## L12 zirconium trialuminide (Pm$\bar{3}$m, no. 221), zirconium-site tantalum (TaZr), 1 in 8
GGA-PBEsol results
D(E) averaged from about 0.4 eV below to about 0.4 eV above E$_F$: 0.451 states/eV per atom

## Hf4AuSnN2 (P-6m2)
r²SCAN results
mean atomic volume: 16.2 Å^3/atom

## Ta4SiSe8 (F-43m), (001) surface, 10.3 Å film
r²SCAN results
E$_{surf}$: 0.24 J m⁻²

## Y4Ru3Rh (P4/mmm), neutral Rh vacancy, 32-atom cell
r²SCAN results
average outward displacement of the defect's nearest neighbors: -0.015 Å
maximum host-atom displacement: 0.018 Å

## BaCaAg2As2 (P-3m1), Zn substituting for Ag, 1 in 8
r²SCAN results
lattice parameter a: 4.529 Å
c: 8.385 Å
mean distance between the dopant and its 3 nearest neighbours: 2.519 Å
volume change per atom: -0.119 %

## Sr$_2$YSbO$_6$ (R$\bar{3}$, no. 148)
r²SCAN results
directionally averaged hole effective mass (harmonic mean): 3.193 m_0

## CaRuNiSi2 (I-4m2), (100) surface, 7.9 Å film
BEEF-vdW results
theoretical VBM–CBM gap: 0.00 eV

## SrP (P$\bar{6}$2m, no. 189)
r²SCAN results
lattice parameter a: 8.077 Å
c: 6.052 Å
experiment: a = 8.04, c = 6.031 Å (diffraction)

## Ag$_5$Cu$_4$(010) (Fmm2, no. 42), 11.8 Å film
r²SCAN results
D(E) averaged from about 0.2 eV below to about 0.2 eV above E$_F$: 0.310 states/eV per atom

## CuTa2O6 (P-1), (001) surface, 11.9 Å film
r²SCAN results
remark: not the ground state
largest atomic spin magnetic moment: 0.705 μB

## NiIn$_2$GeO$_6$ (R3, no. 146)
HISS results
theoretical largest spacing between adjacent energy levels near the Fermi level: 4.286 eV
theoretical E$_{LUMO}$ − E$_{HOMO}$: 4.286 eV
largest atomic spin magnetic moment: 1.773 μB

## Ba$_2$Ag$_4$SnGe$_3$ (P$\bar{4}$m2, no. 115)
r²SCAN results
lattice parameter a: 4.624 Å
c: 11.25 Å

## Al10 As10 Ga1 In1 Sb2 (No. 42)
GGA-PBEsol results
InAl$_5$SbAs$_5$–GaAl$_5$SbAs$_5$ mixing energy (Pmm2 endmembers as reference): 0.323 meV/atom

## Li2SrSiO4 (I-42m), neutral Sr vacancy, 32-atom cell
r²SCAN results
average outward displacement of the defect's nearest neighbors: 0.076 Å
maximum host-atom displacement: 0.212 Å

## La$_4$Cu$_4$As$_3$P (Imm2, no. 44)
PET-OMat-S (machine-learned potential) results
mean atomic volume: 21.2 Å^3/atom

## Ba$_4$PtPdBr$_2$ (P2/m, no. 10), neutral vacancy on the palladium sublattice (VPd), 32-atom cell, from the pure elements
HSE results
remark: doubtful: it includes the strain energy of another functional's geometry
formation enthalpy: 1.40 eV